Computed values

With r²SCAN, we obtain for Nb1 O3 Rb1 (P4mm) a volume of 16.2 Å³ per atom. In experiments on Nb1 O3 Rb1 (P-1), the volume is 17.27 Å³/atom (diffraction).

With HSE06+D3, we obtain for Sc2C (P-3m1) a volume of 17.2 Å³ per atom.

With r2SCAN+U, we obtain for Li4 Mo1 O5 (C2/c) a volume of 8.7 Å³ per atom. When Li4 Mo1 O5 (P-1) is measured, the volume is 8.91 Å³/atom (diffraction).

With HSE, we obtain for Ag1 As1 Na1 Sb1 (Pna2_1) a volume of 25.3 Å³ per atom.

Calculations on Al2 Bi1 Hg1 Li1 Te3 (Pmm2) with r2SCANh yield a volume of 31.7 Å³ per atom.

With r²SCAN, we obtain for B4 Hf1 N4 Ti5 (R-3m) a volume of 9.4 Å³ per atom.

Calculations on GeSiAs2 (Cm) with r²SCAN yield a volume of 27.3 Å³ per atom.

With r²SCAN, we obtain for As1 Sc1 (P6_3/mmc) a volume of 21.1 Å³ per atom. When As1 Sc1 (Fm-3m) is measured, the volume is 20.39 Å³/atom (diffraction).